First-principles data

formula; symmetry; case; theory; remark; result; observed
ordered AlSb0.2As0.8; #71; -; SCAN; -; density of states within about 0.2 eV of the Fermi level 0.334 states/eV per atom; -
CsRbLi2BrCl3; #8; -; WC; doubtful: it includes the strain energy of another functional's geometry; formation energy -1.89 eV per atom; -
TaNbO2Br4I2; #8; +1.6% strain along the [001] axis, no transverse cell relaxation; rVV10; -; "energy relative to the unstrained cell 0.610 meV/atom; uniaxial stress, positive in tension 0.418 GPa"; -
La2PdSn; #123; -; LAK; -; density of states within about 0.4 eV of the Fermi level 0.802 states/eV per atom; -
RbKZn2Sb2; #164; -; revTPSS; -; volume 31.6 Å³ per atom; -
Zr8FeNiCo2; #89; -; r²SCAN; -; "density 7.210 g/cm³; mean distance to the nearest neighbour 2.693 Å; lattice constant a 6.309 Å; lattice constant c 5.567 Å; mean distance from Fe to its 10 nearest neighbours 2.703 Å; mean distance from Ni to its 10 nearest neighbours 2.752 Å"; -
MnCoNiCd; #216; -; LDA; -; volume 12.4 Å³ per atom; -
MgCu2SiSeTe3; #8; (001)-plane biaxial strain: +0.75%; HSE06; -; "calculated smallest direct gap 1.632 eV; energy relative to the unstrained cell 0.603 meV/atom; mean in-plane stress, positive in tension 0.478 GPa"; -
CaMgPd2Zn; #119; -; r²SCAN; -; resistivity times mean free path, ρλ (along c) 13.88 10⁻¹⁶ Ω m²; -
CaAlF6; Fm-3m; +1.5% uniaxial strain along [111]; vdW-DF-cx; -; volume 17.0 Å³ per atom; -
La2PdCuGe2; #187; uniaxially strained by +1.6% along [1-100]; SevenNet-0 (machine-learned potential); without LO-TO splitting; highest zone-center phonon 185 cm⁻¹; -
ordered InAs0.6Sb0.4; #160; -; vdW-DF3-opt1; -; calculated band gap 0.00 eV; InAs0.6Sb0.4 (random alloy without CuPt ordering, F-43m): band gap = 0.12 eV (film, 13 K, photoluminescence)
TiNi4; I4/m; -; r²SCAN; -; density of states within about 0.4 eV of the Fermi level 1.206 states/eV per atom; -
wurtzite InN; #186; +5.4% shear, axes [1-100] and [11-20]; PBEsol; -; "energy relative to the unstrained cell 7.539 meV/atom; shear stress 2.920 GPa"; -
Al2Cu; Pmmm; -; LDA; -; calculated band gap 0.00 eV; Al2Cu (Al2Cu type, I4/mcm): band gap = 0 eV (a metal, no gap)
PbTi2O5; #59; pressure: 4.5 GPa; GFN1-xTB (tight binding); -; volume 10.3 Å³ per atom; -
AgHS; #39; (100)-plane biaxial strain: -0.75%; LDA; "doubtful: it relaxed to a cell whose proportions differ from the given one's by over 8%; without LO-TO splitting"; highest zone-center phonon 2106 cm⁻¹; -
chalcopyrite CuBSe2; #122; uniaxially strained by -1.5% along [110]; RS-DDH; -; calculated smallest direct gap 2.339 eV; -
Li2LaAgI6; #164; -; HSE06; doubtful; electron effective mass 0.80 electron masses; -
In4AlAs3Sb2; #160; (0001)-plane biaxial strain: +1.5%; r²SCAN; -; volume 30.6 Å³ per atom; -
KAgC2; P4/mmm; -2.25% biaxial strain in the (110) plane, other dimensions held; HSE06; -; lowest optical phonon at the zone centre (negative if imaginary) 67.13 cm⁻¹; -
In3Al2P2Sb3; #160; -; r²SCAN; without LO-TO splitting; highest zone-center phonon 344 cm⁻¹; -
CoIr3Pt8; #12; -; r²SCAN; doubtful; volume 14.7 Å³ per atom; -
Li2BaSrSb2; #164; -; PBEsol; -; "elastic constant C13 22.22 GPa; elastic constant C33 43.25 GPa; elastic constant C44 30.00 GPa; Poisson's ratio (Hill average) 0.193; longitudinal speed of sound in a polycrystal 3.869 km/s; transverse speed of sound in a polycrystal 2.385 km/s"; -